Formula & Symmetry & System & Functional & Calculated band gap [eV] & observed \\
\hline
Cu3PS4 & Pmn2_1, No. 31 & - & HSE06 & 2.2 & - \\
PbHg3Te4 & I-42m, No. 121 & - & r²SCAN+rVV10 & 0.5 & - \\
WFeSn & F-43m, No. 216 & - & r²SCAN+rVV10 & 0.4 & - \\
La2Hf4O11 & C2, No. 5 & - & r2SCAN & 4.3 & - \\
ordered Cs1.5Rb1.5TaTe5 & P-62m, No. 189 & - & r²SCAN+rVV10 & 0.0 & - \\
ScFe2Co3 & P4/mmm, No. 123 & - & r2SCAN & 0.0 & - \\
NbHTe2 & P6_3/mmc, No. 194 & - & HSE06 & 1.6 & - \\
Ti4GaCN2 & P6_3/mmc, No. 194 & - & r2SCAN & 0.0 & - \\
Cs2LiCrI6 & P-3m1 & - & r²SCAN+rVV10 & 1.4 & - \\
ordered ZrBr1.5Cl0.5 & Pm, No. 6 & - & HSE06 & 0.5 & - \\
K2PbCl6 & P2_1/c, No. 14 & - & HSE06 & 2.7 & - \\
TlGdMg2O5 & Cmcm, No. 63 & - & HSE06 & 3.1 & - \\
MnF4 & Cmce, No. 64 & - & HSE06 & 3.0 & - \\
CsK2Zn3As3 & Cm & - & HSEsol & 1.0 & - \\
AgAuBr2 & C2/m & - & r²SCAN+rVV10 & 2.1 & - \\
BaMg2P2 & P-3m1, No. 164 & - & HSEsol & 1.7 & - \\
Cu3BrCl2 & Cmc2_1, No. 36 & - & HSE06 & 2.4 & - \\
NaPdPt & Imma & - & r2SCAN & 0.0 & - \\
Cs2AgAlF6 & R-3m, No. 166 & - & r2SCAN & 4.1 & - \\
Ba3In2O5Cl2 & I4/mmm & - & PBE & 1.5 & - \\
IrTe2Br & Cmcm, No. 63 & - & HSE06 & 0.8 & - \\
Ge2As2Te5 & P-3m1, No. 164 & - & r²SCAN+D4 & 0.3 & - \\
BeBrF & P2_1/c, No. 14 & start: r²SCAN & GW (G0W0 from r²SCAN) & 9.0 & - \\
KCuHfSe3 & Cmcm, No. 63 & - & HSE06 & 1.1 & KCuHfSe3 (P21/m): band gap = 1.3 eV (powder, diffuse reflectance) \\
NaIO2F2 & Cmcm, No. 63 & - & HSE06 & 6.0 & - \\
Rb2PaTaSe6 & Fm-3m, No. 225 & - & HSE06 & 0.3 & - \\
TiVNi2Si2 & P2_1/m, No. 11 & - & HSE06 & 0.0 & - \\
RbAuBr3 & I4/mmm, No. 139 & - & HSE06 & 0.6 & - \\
TlSbO3 & R-3, No. 148 & - & r2SCAN & 3.0 & - \\
CaIn2P2 & R-3m, No. 166 & - & HSE06 & 1.1 & - \\
LuNiB2 & Pnma, No. 62 & - & PBE & 0.0 & - \\
TlBiKrO2 & Cmcm, No. 63 & - & HSE06 & 3.3 & - \\